Calculated properties

Q: What does DFT-LDA give for Co$_4$Fe$_4$N in I4/mmm (+1.2% shear strain between [110] and [001])?
A: The net magnetic moment μ is 1.68 μB/atom.

Task: estimate the GGA-PBEsol result for Hf3CoNi2Si3 in P3m1 (+4.5% uniaxial strain along [0001]).
Answer: mean density of states in a window of roughly ±0.2 eV centred on E$_F$ 0.660 states/eV per atom, strain energy E$_s$ 12.41 meV atom⁻¹ and uniaxial stress (+ tensile, − compressive) 4.910 GPa

Q: What does WC give for CaO$_6$PbSn$_2$ in P4/mmm (remark: doubtful: it includes the strain energy of another functional's geometry)?
A: The formation energy from the elements is -1.80 eV/atom.

Task: estimate the HSE06 hybrid DFT result for GaMgNi in I4mm (remark: doubtful: it includes the strain energy of another functional's geometry).
Answer: formation energy from the elements -0.31 eV/atom

Task: estimate the CHGNet 0.3.0 (machine-learned potential) result for V5Mo3 in P4/mmm (-1.2% uniaxial strain along [001]).
Answer: cell volume per atom 14.1 Å³/atom

Task: estimate the DFT-LDA result for Ca3SO6 in R-3.
Answer: calculated lowest direct bandgap 4.126 eV

Q: What does r2SCAN meta-GGA give for Al$_7$Ba$_2$Ir$_2$Sn in P2/m?
A: The cell volume per atom is 22.2 Å³/atom.

Task: estimate the WC result for Ba$_3$Ge$_3$Pb$_2$SbSr$_3$ in C2 (+2% biaxial strain in the (010) plane).
Answer: mean density of states in a window of roughly ±0.4 eV centred on E$_F$ 0.524 states/eV per atom

Task: estimate the r2SCAN meta-GGA result for monoclinic niobium(IV) telluride in C2/m (-1.5% biaxial strain in the (100) plane).
Answer: a 15.22 Å, unit-cell edge length b 3.638 Å, cell parameter along the c axis 9.462 Å, mass density 7.087 g/cm3, average nearest-neighbor distance 2.747 Å and shortest Te–neighbor distance in the first coordination shell 2.674 Å
Experiment gives NbTe2 (C2/m) a = 19.39, b = 3.64, c = 9.38 Å (powder, X-ray diffraction, on the paper's own axes). Experiment gives unstrained NbTe2 (monoclinic, distorted octahedral, C2/m) a density of 7.37 g/cm³.

Task: estimate the vdW-DF3-opt1 result for AlAuV$_2$ in I4/mmm.
Answer: cell volume per atom 14.2 Å³/atom

Q: What does r2SCAN meta-GGA give for Fe$_3$Sn$_2$ in R-3m (+1.5% biaxial strain in the (0001) plane)?
A: The mean density of states in a window of roughly ±0.2 eV centred on E$_F$ is 0.478 states/eV per atom, the spin polarization near the Fermi level is -20.32 % and the largest local spin magnetic moment μ$_{spin}$ is 2.503 μ_B.
As measured, unstrained Fe3Sn2 (R-3m) has an ordered moment of 2.1 μB (single crystal, for Fe, 5 K, saturation magnetization per Fe).

Q: What does r2SCAN meta-GGA give for NbW$_8$ in I4/mmm?
A: The cell volume per atom is 16.2 Å³/atom.

Task: estimate the HISS result for C$_7$H$_3$IN$_4$ in P2$_1$ (at 3 GPa).
Answer: calculated energy band gap 3.37 eV

Q: What does HISS give for AlGaNi$_2$Sn in Cm (remark: doubtful: it includes the strain energy of another functional's geometry)?
A: The E − E(P2/m ordering) is -13.70 meV atom⁻¹.

Task: estimate the WC result for CuNi in C2.
Answer: cell volume per atom 10.8 Å³/atom

Task: estimate the GGA-PBEsol result for Ba$_2$O$_9$Ru$_3$Sr in R-3m (at 1.5 GPa).
Answer: cell volume per atom 13.0 Å³/atom

Q: What does GGA-PBEsol give for O$_{12}$Sc$_6$Ta in R-3 (on the lattice of Gd6TaO12)?
A: The average nearest-neighbor distance is 2.117 Å and the average of the 7 shortest interatomic distances from the Sc site is 2.373 Å.

Task: estimate the PET-OMAD-S (machine-learned potential) result for Se$_6$Ta$_3$W in R3.
Answer: arithmetic mean of the Voigt and Reuss shear moduli 60.95 GPa, aggregate Young's modulus Y (VRH) 157.5 GPa, elastic stiffness coefficient c$_{11}$ 162.5 GPa, elastic stiffness coefficient c$_{12}$ 86.43 GPa, elastic stiffness coefficient c$_{13}$ 107.4 GPa and elastic stiffness coefficient c$_{33}$ 237.5 GPa

Task: estimate the GGA-PBEsol result for AgAu$_2$CuSn$_2$ in Immm (-2% uniaxial strain along [100]).
Answer: mean density of states in a window of roughly ±0.2 eV centred on E$_F$ 0.341 states/eV per atom, strain energy E$_s$ 0.841 meV atom⁻¹ and uniaxial stress (+ tensile, − compressive) -0.698 GPa

Q: What does HSE06+D3(BJ) give for Se$_7$TeVW$_3$ in P3m1 (remark: doubtful: it includes the strain energy of another functional's geometry)?
A: The formation energy from the elements is -0.60 eV/atom.

Q: What does HSE06+D3(BJ) give for Bi$_2$GaS$_6$Sb in R3m (at 6 GPa)?
A: The calculated energy band gap is 0.27 eV.

Task: estimate the r²SCAN+rVV10 result for Se$_8$TaW$_3$ in P-6m2 (+0.8% biaxial strain in the (0001) plane).
Answer: a 3.373 Å, cell parameter along the c axis 26.09 Å, mass density 8.809 g/cm3, average nearest-neighbor distance 2.556 Å, shortest Se–neighbor distance in the first coordination shell 2.548 Å and largest Se–ligand distance in the first coordination shell 2.578 Å

Q: What does GGA-PBEsol give for AgBC$_4$N$_3$P in R3m (-1.2% uniaxial strain along [11-20]) (remark: doubtful)?
A: The average electron effective mass is 3.21 m_e.

Task: estimate the r2SCAN meta-GGA result for GaGeMn$_6$ in P4/mmm (+2% biaxial strain in the (100) plane, other dimensions held).
Answer: calculated energy band gap 0.00 eV